First-principles data

rhombohedral Sn2ZrCu2Ca (R3m, no. 160); GGA-PBE; enthalpy of formation: -0.4 eV/atom
tetragonal ordered Hf0.5Zr0.5N (P4/mmm, no. 123); GGA-PBEsol; volume: 12 A^3/atom
ordered Hg0.5Zn0.5Cl2, 2D sheet; HSE06@PBE; calculated VBM–CBM gap: 4.0 eV
HgInSnO4 (Pmc21); MACE-MPA-0 (machine-learned potential); lowest optical-branch frequency at the BZ center (negative for an imaginary mode): -44.23 cm^-1
CdHgSTe (P4/mmm), on the lattice of GeHgSTe; GGA-PBEsol; density of electronic states g(E) within roughly 0.2 eV on either side of the Fermi level: 0.258 states/eV per atom
tetragonal CoMnSr2O6 (P4/mmm, no. 123); PBE+U; net spin moment: 0.6 μB/atom
trigonal ordered Cd0.75Zn0.25Se0.5Te0.5 (P3m1, no. 156); GGA-PBE; lattice parameter along the a axis: 4.437 Å; c: 14.56 Å; D_calc: 5.454 g/cm^3; mean nearest-neighbour distance: 2.682 Å
MoWTe4 (P-6m2); rVV10; volume: 27 A^3/atom
rhombohedral ordered In1.5Ga0.5O3 (R3, no. 146), biaxial ε∥ = -1%, (0001) plane; MACE-MPA-0 (machine-learned potential); volume: 12 A^3/atom
rutile VO2; WC; net spin moment: 0.3 μB/atom
monoclinic ordered Ba0.5Sr0.5Sb2O6 (P2/m, no. 10); PBE0@PBE; calculated min. direct gap: 5.553 eV
TiO2(B), +2.4% (010) biaxial strain, out-of-plane dimension fixed; GGA-PBEsol; electron effective mass m*: 1.94 m0 [observed: unstrained TiO2 (anatase, I41/amd): electron mass = 1 m_e (smallest effective mass, slightly oxygen-deficient)]
hexagonal CoCuMn2Ge2 (P-6m2, no. 187); GGA-PBE; lattice parameter along the a axis: 4.111 Å; c: 5.272 Å; D_calc: 8.128 g/cm^3; mean nearest-neighbour distance: 2.448 Å; minimum first-shell distance around Mn: 2.598 Å; longest center-to-vertex distance in the Mn coordination polyhedron: 2.724 Å
trigonal Ge2Ga2O5 (P-3m1, no. 164); r2SCAN+rVV10; volume: 12 A^3/atom
monoclinic Ni3PtSi4 (Pm, no. 6), uniaxial strain ∥ [010]: -3%; CHGNet 0.3.0 (machine-learned potential); volume: 13 A^3/atom
rhombohedral ordered Ga0.5Al0.5N (R-3m, no. 166), biaxial ε∥ = -2%, (0001) plane; PBE0@PBE; calculated min. direct gap: 5.241 eV
hexagonal YSeH (P-6m2, no. 187), uniaxial strain ∥ [11-20]: -2.4%; r2SCAN+rVV10; volume: 16 A^3/atom
WReS4 (P-6m2); GGA-PBE; density of electronic states g(E) within roughly 0.2 eV on either side of the Fermi level: 0.625 states/eV per atom
CdCo3O4 (Pm-3m); revPBE (remark: not the ground state); net spin moment: 1.1 μB/atom
orthorhombic ordered K0.5Li0.5TaO3 (Pmm2, no. 25); GGA-PBE; lattice parameter along the a axis: 4.003 Å; lattice constant b: 8.002 Å; c: 4.041 Å; D_calc: 6.464 g/cm^3; mean nearest-neighbour distance: 2.033 Å; minimum first-shell distance around Ta: 1.878 Å
spinel CdGa2O4 (Fd-3m), +1% biaxial strain in the (001) plane; r²SCAN; lowest optical-branch frequency at the BZ center (negative for an imaginary mode): 129.1 cm^-1; mean clamped-ion dielectric constant: 4.124; polarization-averaged long-wavelength refractive index: 2.031
MoSSe (P-3m1), P-3m1 order with 25% unlike pairs; GFN1-xTB (tight binding) (remark: doubtful: it relaxed to a cell whose proportions differ from the given one's by over 8%); calculated VBM–CBM gap: 0.1 eV [observed: MoSSe (P3m1): optical gap = 1.68 eV (film, 1 layer, photoluminescence)]
monoclinic ordered Cs0.5Rb0.5Cl4 (Pc, no. 7), +1.5% (100) biaxial strain, out-of-plane dimension fixed; GGA-PBE; calculated min. direct gap: 2.496 eV
trigonal Ti2ZrN3 (P-3m1, no. 164); PET-MAD-S 1.6 (machine-learned potential); volume: 10 A^3/atom